At the LDA (VWN) level, TiMoS₄ (P-6m2) (remark: doubtful) shows an average DOS within approximately ±0.2 eV of the Fermi level of 0.207 states/eV per atom.

According to GLLB-SC, Sr₂CaMoO₆ (Fm-3m) (external pressure of 8 GPa) (remark: doubtful) has a harmonic mean of the directional hole effective masses of 1.644 m₀.

According to PET-OMat-S (machine-learned potential), Ga₃AlAs₃Sb (Cm) (uniaxial strain ε = +0.8% along [001]) has an energy relative to the unstrained structure of 0.434 meV per atom and a tension-positive uniaxial stress of 0.716 GPa.

At the PBEsol level, Ca2H3PO6 (P-62m) (+3.6% uniaxial strain along [0001]) shows an average volume per atom of 10.5 Å^3/atom.

According to mBJ, ordered Sc₀.₅In₀.₅N (P4/mmm) has a calculated E_gap of 1.60 eV.

At the r2SCAN level, Ti₃VO₈ (C222) (uniaxial strain ε = -3% along [100]) shows an average volume per atom of 11.3 Å^3/atom.

According to PBEsol, GeSi₄C₄Sn (P3m1) (+2% equibiaxial strain in (10-10), other strain components zero) has an average DOS within approximately ±0.2 eV of the Fermi level of 0.205 states/eV per atom, an energy relative to the unstrained structure of 11.61 meV per atom and an avg. in-plane stress (+ = tension) of 6.800 GPa.

At the PET-OMat-S (machine-learned potential) level, CdSnSe₂ (R-3m) (using the PbSnSe₂ cell parameters) (remark: without LO-TO splitting) shows an ω_max(Γ) of 122 cm⁻¹.

According to vdW-DF2, fcc platinum has an average DOS within approximately ±0.2 eV of the Fermi level of 2.193 states/eV per atom, an average v_F of 3.427 10⁵ m/s, a Hill shear modulus of 21.03 GPa, an elastic modulus C11 of 171.5 GPa and an elastic modulus C12 of 147.9 GPa. Experiment gives it a shear modulus of 61 GPa (fcc, commercial purity), a C11 of 347 GPa (cubic, single crystal, 298 K) and a C12 of 250.7 GPa (cubic, single crystal).

At the PBEsol level, Cd₄SSe₂Te (Pm) shows a harmonic mean of the directional hole effective masses of 0.161 m₀, a Hill shear modulus of 14.89 GPa and a modulus of elasticity (Hill average) of 40.68 GPa.

According to PBEsol, MnP-type nickel monosilicide (biaxial ε_∥ = -0.8%, (001) plane) has an average DOS within approximately ±0.2 eV of the Fermi level of 0.269 states/eV per atom, an energy relative to the unstrained structure of 1.574 meV per atom and an avg. in-plane stress (+ = tension) of -2.471 GPa.

According to PBEsol, CaIn₂Si₂ (P4mm) (+3% equibiaxial strain in (001), other strain components zero) (remark: doubtful) has an average DOS within approximately ±0.2 eV of the Fermi level of 0.209 states/eV per atom.

According to PBEsol, TiNbMoSi6 (P2) has a heat of formation of -0.64 eV per atom.

At the PBE level, zinc-blende ZnS (F-43m) (+2% uniaxial strain along [111]) shows a calculated E_gap of 2.12 eV. As measured, unstrained ZnS (β, F-43m) has a band gap of 3.54 eV (300 K).

According to PBEsol, ordered Sc₀.₅Al₀.₅N (Cm) (uniaxially strained by +3% along [001], zero transverse strain) has an electron effective mass m* of 1.25 m₀.

At the rVV10 level, Ge₄STeSe₂ (Pm) shows a minimum first-shell coordination distance d_min of Te of 2.782 Å and a longest Te–X distance (X = first-shell neighbor) of 2.863 Å.

According to GLLB-SC, GeSi2O6 (C222) (on the lattice of SnSi2O6) has an electron effective mass m* of 0.58 m₀.

According to PBEsol, wurtzite beryllium telluride has a Hill shear modulus of 40.47 GPa, a modulus of elasticity (Hill average) of 99.15 GPa, an elastic modulus C11 of 119.0 GPa, an elastic modulus C12 of 35.61 GPa and an elastic modulus C13 of 23.34 GPa.

At the PBE level, ordered Si₀.₅Sn₀.₅ (P6₃mc) (remark: doubtful: the gap is so narrow that the bands may be crossed or inverted) shows a calculated E_gap of 0.12 eV.

At the PBE level, InGa2Al2As5 (Cm) (-1% uniaxial strain along [010]) shows a longest As–X distance (X = first-shell neighbor) of 2.658 Å and a mean transverse normal strain of 0.239 %.

According to PBE, HfZr₅N₆ (P-6m2) (biaxial ε_∥ = +2.4%, (11-20) plane) has a calculated E_gap of 0.00 eV.

At the PET-OMAD-S (machine-learned potential) level, PbGe₉ (Imm2) (uniaxial strain ε = -4.5% along [100]) shows an energy relative to the unstrained structure of 13.32 meV per atom and a tension-positive uniaxial stress of -3.882 GPa.

At the LDA level, CaCuP (P6₃/mmc) (uniaxially strained by +3% along [0001], zero transverse strain) shows a calculated E_gap of 0.00 eV. Measurements on CaCuP (hexagonal, planar Cu-P sheets, P63/mmc) find a band gap of 0.9 eV (film, optical transmission and reflection).

At the GFN1-xTB (tight binding) level, ZrSi₄GeN₈ (I-4) (remark: doubtful) shows a harmonic mean of the directional hole effective masses of 7.667 m₀.